| compound | space group | case | lab value | functional | remark | result |
|---|---|---|---|---|---|---|
| HoAgSe$_2$ | P2/m, #10 | - | - | HSE06 | 4f levels left out | calculated lowest direct bandgap 2.44 eV |
| CaBiO$_2$Cl | Pcca, #54 | without spin polarization | - | r2SCAN+rVV10 | - | calculated lowest direct bandgap 3.03 eV |
| NaLi2AlF6 | I41/acd | - | - | PBE0 | - | calculated lowest direct bandgap 10.41 eV; ρ 2.67 g/cm^3; formation energy with respect to competing phases 17 meV atom⁻¹ |
| K2BaI4 | Pbam | - | - | HSE06 | - | calculated lowest direct bandgap 4.92 eV |
| TlCdBr$_3$ | Pnma, #62 | - | - | HSE06 | - | calculated lowest direct bandgap 3.73 eV |
| CaTiN$_2$ | I-42d, #122 | - | - | HSEsol | - | calculated lowest direct bandgap 3.82 eV; ρ 3.46 g/cm^3 |
| K2Cd(N3)4 | P2 | - | - | r2SCAN | - | calculated lowest direct bandgap 3.57 eV |
| LiBeAlF$_6$ | P312, #149 | - | - | HSE06 | - | calculated lowest direct bandgap 10.70 eV |
| scheelite-type RbTcO$_4$ | I4$_1$/a, #88 | - | - | PBE | - | calculated lowest direct bandgap 3.55 eV |
| Ag$_3$Co(CN)$_6$-II | - | - | - | HSE06 | - | calculated lowest direct bandgap 4.73 eV |
| AlHfTaO$_6$ | C2/m, #12 | - | - | PBE | - | calculated lowest direct bandgap 3.96 eV |
| PNH$_2$Br$_3$ | P1, #1 | - | - | r2SCAN+D4 | - | calculated lowest direct bandgap 2.10 eV |
| β-Mg3As2 | P-3m1 | - | Mg3As2 (cubic, Ia-3): band gap = 2.6 eV, density = 3.148 g/cm³ (298 K) | HSE06 | - | calculated lowest direct bandgap 1.69 eV; ρ 3.49 g/cm^3 |
| MgZnS$_2$ | Pna2$_1$, #33 | - | - | r2SCANh | - | calculated lowest direct bandgap 4.11 eV; ρ 3.02 g/cm^3; formation energy with respect to competing phases 22 meV atom⁻¹ |
| phenakite (Be$_2$SiO$_4$) | - | - | band gap = 8.5 eV (single crystal, 300 K, estimate from VUV reflection and luminescence excitation spectra), density = 3 g/cm³ (phenakite, natural, approximate) | r2SCAN0 | - | calculated lowest direct bandgap 9.22 eV; ρ 3.02 g/cm^3; formation energy with respect to competing phases -13 meV atom⁻¹ |
| RbLi4AlO4 | C222_1 | - | - | HSE06 | - | calculated lowest direct bandgap 6.41 eV |
| beta-NaGaO$_2$ | - | - | - | HSE06 | - | calculated lowest direct bandgap 4.66 eV |
| CsRbAgBr$_3$ | Cmcm, #63 | - | - | HSEsol | - | calculated lowest direct bandgap 3.89 eV; ρ 4.46 g/cm^3; formation energy with respect to competing phases 17 meV atom⁻¹ |
| RbYS2 | R-3m | - | - | HSE06 | - | calculated lowest direct bandgap 3.99 eV |
| Li2SnN2 | P-3m1 | - | - | HSE06 | - | calculated lowest direct bandgap 3.44 eV |
| La2YbO4 | R-3m | - | - | PBE | - | calculated lowest direct bandgap 0.24 eV |
| Li3TaS4 | P-43m | - | - | r2SCAN+rVV10 | - | calculated lowest direct bandgap 3.79 eV |
| ZnRu2O6 | P42/mnm | - | - | r2SCAN | - | calculated lowest direct bandgap 0.33 eV |
| NaBiW2O8 | I-4 | - | NaBiW2O8 (alloy, I41/a): band gap = 3.5 eV (300 K, optical transmission) | HSE06 | - | calculated lowest direct bandgap 4.70 eV |
| KCu$_3$S$_2$ | C2/m, #12 | - | band gap = 1.46 eV (powder, UV-vis absorption) | HSE06 | - | calculated lowest direct bandgap 1.62 eV |
| K$_3$AsS$_4$ | I-43m, #217 | - | - | HSEsol | - | calculated lowest direct bandgap 3.23 eV; ρ 2.43 g/cm^3; formation energy with respect to competing phases 22 meV atom⁻¹ |
| RbLaS2 | R-3m | - | - | PBE | - | calculated lowest direct bandgap 2.89 eV |
| LiCaF$_3$ | C222$_1$, #20 | - | - | r2SCAN0 | - | calculated lowest direct bandgap 10.82 eV; ρ 2.94 g/cm^3; formation energy with respect to competing phases 80 meV atom⁻¹ |
| LuOF | P4/nmm, #129 | - | - | HSE06 | - | calculated lowest direct bandgap 4.71 eV |
| Ba$_2$AcBiO$_6$ | R-3, #148 | - | - | HSE06 | - | calculated lowest direct bandgap 3.91 eV |
| Rb$_2$Te | Pbcm, #57 | - | Rb2Te (phase not stated): band gap = 3.3 eV | HSE06 | - | calculated lowest direct bandgap 2.47 eV; calculated band-gap energy (incl. SOC) 2.24 eV |
| defect chalcopyrite ZnGa$_2$Te$_4$ | I-4, #82 | - | band gap = 1.35 eV (defect chalcopyrite, 298 K) | HSE06 | - | calculated lowest direct bandgap 1.94 eV |